Calculated properties

crystal; symmetry; system; method; theoretical minimum direct band gap [eV]; experiment
caesium hexafluoroarsenate; R-3; (11-20)-oriented surface, 3.7 Å thick; HSE06@PBE; 8.374; -
In2TeSe; Cm; sheet, 2-layer slab; HSE06@PBE; 1.565; -
orthorhombic GeS; Pnma; sheet, 3 layers; LDA; 1.256; bulk GeS (Pnma): smallest direct gap 1.7 eV (single crystal, 20 K, photoreflectance)
InAl2P3; Imm2; (100) surface, 7.9 Å film; LDA; 1.700; -
CdZnS2; R3m; (11-20) surface, 3.9 Å film; LDA; 2.526; -
In2GaAlN4; P3m1; (11-20)-oriented surface, 5.1 Å thick; HSE06@PBE; 1.570; -
zircon thorium orthogermanate; -; (100)-oriented surface, 10.9 Å thick; HSE06+D3(BJ); 5.405; -
SnGeSeTe; R3m; (11-20) surface, 4.2 Å film; HSE06@PBE; 1.796; -